Computed values

When V2CSb in P63/mmc (+3% biaxial strain in the (0001) plane) is calculated with HISS+SOC, the calculated band gap is 0.00 eV.

When L12 Pt3Al (+2% biaxial strain in the (111) plane) is calculated with HSEsol, the calculated band gap is 0.00 eV.

We ran HSE06+D3 on C5H5Cl3Zr in P21/m (at 1.5 GPa) and found that its calculated band gap is 4.49 eV.

When C2CuN2Se2 in C2/m is calculated with HSE06+D3(BJ) (remark: doubtful), the calculated band gap is 0.28 eV.

We ran PBEsol on Ag4C4N4Te3S in Pm (+3% biaxial strain in the (001) plane) and found that its calculated band gap is 1.54 eV.

When Ca2CdPBi in Cmc21 (-2.25% uniaxial strain along [100]) is calculated with HSE06, the calculated band gap is 0.64 eV.

When Sc2Ti2Ir3 in R-3m (+3% uniaxial strain along [1-100], other dimensions held) is calculated with PBEsol, the calculated band gap is 0.00 eV.

We ran HSE06 on ScPt2Ag in P4/mmm and found that its calculated band gap is 0.00 eV.

We ran GW (G₀W₀@r2SCAN) on X2-Sc2SiO5 (+1.5% biaxial strain in the (001) plane, other dimensions held) and found that its calculated band gap is 7.05 eV.

We ran GW (G₀W₀@PBE) on rhombohedral Ba2BiTaO6 and found that its calculated band gap is 3.42 eV. Experiment gives Ba2BiTaO6 (R-3) a band gap of 3.2 eV (film, 40 nm, optical absorption).

When Nb4WCr3N4 in Amm2 (+1% uniaxial strain along [100]) is calculated with HSE12, the calculated band gap is 0.00 eV.

We ran MS1 on La2Ni4CuSi3 in P-4m2 (-1.5% biaxial strain in the (110) plane) and found that its calculated band gap is 0.00 eV.